Resistivity at 300 K, by material and method

spinel CuRh2S4 (Fd-3m): lab: 1585 μΩ cm (spinel, 298 K); 5000 μΩ cm (spinel, 300 K) | calculated: r²SCAN 206.6 μΩ cm
pyrite-type PdSb2: lab: 75.9 μΩ cm (pyrite-type cubic, single crystal, 300 K, four-probe resistivity) | calculated: r²SCAN 35 μΩ cm; PBEsol with spin–orbit coupling 37 μΩ cm
Y2C (R-3m): lab: 217 μΩ cm (polycrystal, 300 K); 446 μΩ cm (293 K) | calculated: r²SCAN 59.65 μΩ cm; GGA-PBEsol 49.58 μΩ cm
Zr3Al (Pm-3m): lab: 93 μΩ cm (293 K) | calculated: GGA-PBEsol 31.77 μΩ cm; r²SCAN 36.37 μΩ cm